[DFT-HSE06] wurtzite MgTe (P6₃mc): volume = 33.7 Å³ per atom; vs measured: volume 32.42 Å³/atom (diffraction)